First-principles data

When Al2WO6 in Pbcn is calculated with r2SCAN+U, the volume is 9.5 Å³ per atom. We ran r2SCAN+U on Al3VO6 in P-1, no. 2 and found that its energy above competing phases is 23 meV/atom. When MgCdZn2Be4Te8 in P-4, no. 81 is calculated with DD-RSH-CAM with spin-orbit coupling, the theoretical band gap is 2.85 eV. When Ba2Pa2O7 in Fd-3m, no. 227 is calculated with r2SCAN+rVV10, the theoretical band gap is 1.38 eV. We ran HSE06 on spinel CdAl2S4 and found that its theoretical band gap is 3.54 eV. Experiment gives CdAl2S4 (I-4) an optical gap of 3.94 eV (assuming a direct transition, at 85 K, from optical transmittance and reflectance, on a single crystal). We ran r2SCAN on the neutral oxygen vacancy (V_{O}) in ZrAs2O7 in P21/c, no. 14 and found that its change of the net moment by a vacancy is 0.00 μB. When K5NaLiAl3Ge2O12 in P1 is calculated with HSE06, the theoretical least direct gap is 4.84 eV and the theoretical band gap with spin-orbit coupling is 4.84 eV. When Be2P2O7 in Pnma, no. 62 is calculated with r2SCAN, the magnetic moment is 0.00 μB per atom.